First-principles data

Q: What does LDA give for AuSi4Sb2 in C2/m, monoclinic (-1% biaxial strain in the (001) plane)?
A: The volume per atom is 20.5 Å^3/atom.

Task: estimate the LDA result for Fe7Ni in Pmmm, orthorhombic (-0.75% biaxial strain in the (001) plane).
Answer: density of electronic states g(E) within roughly 0.2 eV on either side of the Fermi level 1.176 states/eV per atom, spin polarisation near the Fermi level -17.50 % and largest local spin magnetic moment μ_spin 2.618 Bohr magnetons

When Ge (Fd-3m) is measured, the microindentation hardness is 7.8 GPa, the longitudinal speed of sound is 5400 m/s, or 5.4 km/s (low frequency), the transverse speed of sound is 3.1 km/s (293 K) and the Debye temperature is 374 K (pure).
Task: estimate the GFN1-xTB (tight binding) result for Ge.
Answer: calculated Vickers hardness (empirical relation) 4.922 GPa, polycrystalline longitudinal sound velocity 4.776 km s⁻¹, transverse acoustic velocity vT in polycrystalline form 2.567 km s⁻¹ and Debye temperature from elastic constants 294.3 K

Q: What does HSE06+D3 give for β-acetonitrile (C2H3N) (at 2 GPa)?
A: The electron band mass is 1.03 mₑ.

Task: estimate the r2SCAN result for Cr2B3 in Cmcm, orthorhombic.
Answer: maximum first-shell B–neighbour separation r_max 1.763 Å

Experimentally, NiGe (Pnma) has a = 5.4, b = 3.45, c = 5.85 Å (powder, X-ray diffraction, on the paper's own axes).
Q: What does r2SCAN give for orthorhombic NiGe in Pnma, orthorhombic (+2% biaxial strain in the (001) plane)?
A: The lattice parameter a is 5.432 Å, the b-axis length is 3.502 Å, the c-axis lattice parameter is 5.694 Å, the density is 8.053 g cm⁻³, the nearest-neighbor distance averaged over all atoms is 2.336 Å and the shortest bond length from Ni to its first coordination sphere is 2.336 Å.

Task: estimate the HSE06 result for Hf3Ti2In3 in Immm, orthorhombic (+2.4% shear strain between [001] and [100]).
Answer: density of electronic states g(E) within roughly 0.2 eV on either side of the Fermi level 0.529 states/eV per atom, E_strain 2.754 meV/atom and shearing stress 1.805 GPa

Q: What does PBEsol give for MgHg2SSe2 in Cmc21, orthorhombic?
A: The softest optical mode frequency at q = 0 (negative if unstable) is 24.06 cm-1.

Task: estimate the SevenNet-l3i5 (machine-learned potential) result for LaY2Co4Ga2 in C2/m, monoclinic.
Answer: E_form -0.40 eV/atom

Task: estimate the HSE06 result for GaAl2N3 in Amm2, orthorhombic.
Answer: electron band mass 0.28 mₑ

Task: estimate the MACE-MPA-0+D3(BJ) (machine-learned potential) result for Kr in Fm-3m.
Answer: volume per atom 49.0 Å^3/atom

Task: estimate the PBEsol result for CV2 in P-3m1, trigonal (+1.2% uniaxial strain along [0001]).
Answer: density of electronic states g(E) within roughly 0.2 eV on either side of the Fermi level 0.515 states/eV per atom, Fermi velocity averaged over the Fermi surface 2.123 10⁵ m/s, E_strain 1.977 meV/atom and tension-positive uniaxial stress 5.051 GPa

Q: What does WC give for TaCoSi in F-43m, cubic?
A: The isotropic shear modulus μ (Hill approximation) is 125.6 GPa, the E_VRH is 320.4 GPa, the total energy with respect to the Pnma structure is 96.06 meV/atom, the Poisson's ratio νH in the Hill approximation is 0.275 and the polycrystalline longitudinal sound velocity is 6.283 km s⁻¹.

Experimentally, NiCO3 (R-3c) has an ordered moment of 1.9 μB (for Ni, at 4.5 K, by neutron diffraction, on a powder).
Q: What does LDA+U give for calcite-type NiCO3 (remark: not the ground state)?
A: The orientationally averaged effective hole mass (harmonic average) is 1.586 mₑ and the largest local spin magnetic moment μ_spin is 1.729 Bohr magnetons.

Q: What does HISS give for delafossite CuInO2 in R-3m, rhombohedral (+4.5% shear strain between [1-100] and [11-20]) (remark: doubtful: the k-points may have missed a band edge, or a crossing of bands)?
A: The calculated Eg is 2.66 eV.

Q: What does GFN1-xTB (tight binding) give for CoNb6 in I4/mmm, tetragonal (-0.75% uniaxial strain along [001])?
A: The volume per atom is 17.2 Å^3/atom.